First-principles data

At the PBEsol level, V$_{4}$Mo$_{3}$Mn (P4/mmm) shows a theoretical electronic band gap of 0.00 eV. According to PBEsol, GaAl$_{2}$P$_{3}$ (P3m1) has a theoretical electronic band gap of 1.43 eV. According to rev-vdW-DF2, AlS$_{2}$ (P$\bar{1}$) has a theoretical electronic band gap of 1.52 eV. According to HSE06, NaPbRhH6 (F-43m) has a theoretical electronic band gap of 2.69 eV. According to HSE06, CuCr$_{2}$IO$_{6}$ (R3) has a theoretical electronic band gap of 2.05 eV. According to QSGW, BiOF (bismuth oxyfluoride) (R$\bar{3}$m) has a theoretical electronic band gap of 4.96 eV. In the lab, BiOF (P4/nmm) shows a band gap of 3.6 eV (approximate value). According to optB88-vdW, Hg$_{3}$Zn$_{2}$S$_{5}$ (I$\bar{4}$m2) (-0.5% [001] uniaxial strain) has a theoretical electronic band gap of 0.37 eV. According to HSE06, CdGaAlSe$_{2}$TeS (P1) has a theoretical electronic band gap of 2.42 eV. At the PBEsol level, PtTi$_{4}$Al$_{5}$ (P4/m) (-1.2% [001] uniaxial strain) shows a theoretical electronic band gap of 0.00 eV. According to HISS, CO$_{2}$ (carbon dioxide) (R$\bar{3}$c) has a theoretical electronic band gap of 9.53 eV. At the HSE06 level, SrCaMoO5 (P1) shows a theoretical electronic band gap of 4.43 eV. According to HSE06, semseyite (Pb$_{9}$Sb$_{8}$S$_{21}$) has a theoretical electronic band gap of 2.25 eV. Experiment gives Pb9Sb8S21 (C2/c) a band gap of 1.5 eV (powder, diffuse reflectance absorption edge). According to HSE06, CdZnSe$_{2}$ (P3m1) (under biaxial strain of -3.6% in the (0001) plane, other dimensions fixed) has a theoretical electronic band gap of 1.56 eV. In experiments on unstrained CdZnSe2 (alloy, F-43m), the band gap is 2.1 eV (experimental value quoted from Adachi's 2009 compilation). At the r2SCAN level, MgZnMo$_{2}$As$_{4}$ (P$\bar{3}$m1) shows a theoretical electronic band gap of 0.00 eV. According to HSE12, monoclinic Cu$_{2}$SiS$_{3}$ ((001) in-plane biaxial strain of -1.5%) has a theoretical electronic band gap of 2.89 eV. Measurements on unstrained Cu2SiS3 (Cc) find a band gap of 2.56 eV (powder). At the HSE06 level, MgMnF$_{6}$ (Fm$\bar{3}$m) (spin spiral with a rotation angle of 90°) shows a theoretical electronic band gap of 5.09 eV.